DFT results

r2SCAN+rVV10 run on NASICON-type NaHf2As3O12 finished: ΔE_f = -2.31 eV per atom
r2SCAN+U run on triclinic Li6Ni9P8O32 (P-1, triclinic) finished: ΔE_f = -2.14 eV per atom
r2SCAN+rVV10 run on rhombohedral BiY4Te3 (R-3m, rhombohedral) finished: ΔE_f = -1.45 eV per atom
r2SCAN meta-GGA run on orthorhombic AgKS (Pnma, orthorhombic) finished: ΔE_f = -0.81 eV per atom
r2SCAN+rVV10 run on Nb5In2 (C2/m) finished: ΔE_f = -0.04 eV per atom
HSE06 hybrid DFT run on orthorhombic barium nitridoborate (Ba3B2N4) (P2_12_12_1, orthorhombic) finished: ΔE_f = -1.07 eV per atom
r2SCAN meta-GGA run on tetragonal AlFeGe (I4mm, tetragonal) finished: ΔE_f = -0.04 eV per atom
r2SCAN meta-GGA run on Co4Pt5 (I4/mmm) finished: ΔE_f = -0.10 eV per atom
r2SCAN meta-GGA run on orthorhombic Al5Ir6Mg (Immm, orthorhombic) finished: ΔE_f = -0.99 eV per atom
r2SCAN meta-GGA run on Ru16Si15Te (Fm-3m) finished: ΔE_f = -0.52 eV per atom
r2SCAN+rVV10 run on SrCuScTe3 (Cmcm) finished: ΔE_f = -1.31 eV per atom
r2SCAN meta-GGA run on orthorhombic FeReZr (Amm2, orthorhombic) finished: ΔE_f = -0.29 eV per atom
HSE06 hybrid DFT run on ZnBe3Se4 (P-43m) finished: ΔE_f = -0.89 eV per atom
HSE06 hybrid DFT run on orthorhombic BeCdS2 (Pna2_1, orthorhombic) finished: ΔE_f = -0.95 eV per atom
r2SCAN meta-GGA run on tetragonal Zn2La4O (I4/mmm, tetragonal) finished: ΔE_f = -1.04 eV per atom
r2SCAN meta-GGA run on monoclinic IrNi3Sb8 (P2/m, monoclinic) finished: ΔE_f = -0.24 eV per atom
r2SCAN+U run on orthorhombic neodymium ferrite finished: ΔE_f = -2.81 eV per atom [measured: formation enthalpy = -1360 kJ/mol (compiled experimental thermochemistry)]
r2SCAN+rVV10 run on rhombohedral ZnRhSr2 (R3m, rhombohedral) finished: ΔE_f = -0.34 eV per atom
r2SCAN+rVV10 run on monoclinic PdCu2Te6 (P2_1/c, monoclinic) finished: ΔE_f = -0.12 eV per atom
r2SCAN meta-GGA run on monoclinic Rh4Si5 (P2_1/m, monoclinic) finished: ΔE_f = -0.76 eV per atom
r2SCAN+rVV10 run on strontianite (strontium carbonate) (Pnma, orthorhombic) finished: ΔE_f = -2.51 eV per atom [measured: formation enthalpy = -279.2 kcal/mol (crystalline)]
HSE06+D3 run on monoclinic Bi2WO10Te2 (C2/c, monoclinic) finished: ΔE_f = -1.41 eV per atom
r2SCAN meta-GGA run on orthorhombic ordered In0.75Al0.25N (Pmn2_1, orthorhombic) finished: ΔE_f = -0.47 eV per atom
r2SCAN meta-GGA run on rhombohedral ScLa3O6 (R-3, rhombohedral) finished: ΔE_f = -3.71 eV per atom
r2SCAN meta-GGA run on cubic strontium nickelate finished: ΔE_f = -1.74 eV per atom
r2SCAN+rVV10 run on Pr3Si2O7Cl3 (P21) finished: ΔE_f = -3.31 eV per atom
HSE06 hybrid DFT run on orthorhombic AgSbS (Pnma, orthorhombic) finished: ΔE_f = -0.16 eV per atom
r2SCAN+U run on rhombohedral VNaO2 (R-3m, rhombohedral) finished: ΔE_f = -2.35 eV per atom
r2SCAN meta-GGA run on monoclinic Al4W (Cm, monoclinic) finished: ΔE_f = -0.15 eV per atom
r2SCAN+rVV10 run on monoclinic TiCu2Se3 (C2/m, monoclinic) finished: ΔE_f = -0.76 eV per atom
r2SCAN+U+rVV10 run on trigonal sodium hexachloromolybdate(III) (Na3MoCl6) (P-31c, trigonal) finished: ΔE_f = -1.78 eV per atom
r2SCAN meta-GGA run on Nb3B2 (P4/mbm), no spin finished: ΔE_f = -0.71 eV per atom